LaAuAl3 (I4mm): calculated and measured properties

Lattice constant a
- calculated, PBE: 4.383 Å
- calculated, PBEsol: 4.339 Å
- calculated, r2SCAN: 4.371 Å
- lab: 4.366 Å (295 K)

Lattice constant c
- calculated, r2SCAN: 10.88 Å
- calculated, PBE: 10.94 Å
- calculated, PBEsol: 10.85 Å
- lab: 10.845 Å (295 K)

Band gap
- calculated, PBE: 0.00 eV
- calculated, HSE06: 0.00 eV
- calculated, RPBE: 0.00 eV
- calculated, revPBE: 0.00 eV
- calculated, AM05: 0.00 eV
- calculated, BLYP: 0.00 eV
- calculated, PBEsol: 0.00 eV
- calculated, r2SCAN+rVV10: 0.00 eV
- calculated, SOGGA: 0.00 eV
- calculated, PW91: 0.00 eV
- calculated, optB88-vdW: 0.00 eV
- calculated, vdW-DF-cx: 0.00 eV
- calculated, LDA: 0.00 eV
- calculated, r2SCAN: 0.00 eV
- lab: 0 eV (a metal, no gap)